Calculated properties

formula & space group & system & functional & volume [Å³ per atom] & measured \\
\hline
Ni$_{3}$CoTi$_{4}$Ge$_{4}$ & I$\bar{4}$2m & - & PET-OMat-S (machine-learned potential) & 14.2 & - \\
PdIrLa & Imma & +4.5% isotropic strain within the (001) plane & HSE06 & 19.7 & - \\
Sc$_{3}$C$_{2}$Ge & P6$_{3}$/mmc & - & PBEsol & 15.1 & - \\
Sn$_{2}$TaSe$_{4}$Te$_{2}$ & P3m1 & - & rev-vdW-DF2 & 26.3 & - \\
Sr$_{2}$IrO$_{4}$ (distrontium iridium tetroxide) & I4/mmm & at 15 GPa & LDA & 12.3 & Sr2IrO4 (I41/acd) at ambient pressure: volume = 13.89 Å³/atom (diffraction) \\
Ag$_{2}$Sb$_{2}$SeS$_{5}$ & Cm & at 3 GPa & PBEsol & 22.4 & - \\
Al$_{4}$C$_{2}$SSe & I$\bar{4}$ & - & HSE06 & 15.8 & - \\
Sc4NiAu2Ga & R-3m & - & MACE-MPA-0 (machine-learned potential) & 18.7 & - \\
FeMnRb$_{2}$C$_{6}$N$_{6}$ & Fm$\bar{3}$m & uniaxial [111] strain of -0.5% & PBEsol & 15.1 & - \\
NbW2Al & P4/mmm & P4/mmm order with 67% unlike pairs & r²SCAN & 16.1 & - \\
HfNF & R$\bar{3}$m & - & HSE06 & 11.6 & - \\
hematophanite (Fe$_{3}$Pb$_{4}$O$_{8}$Cl) & - & at 3 GPa & r²SCAN & 14.4 & Fe3Pb4O8Cl (P4mm) at ambient pressure: volume = 14.70 Å³/atom (diffraction) \\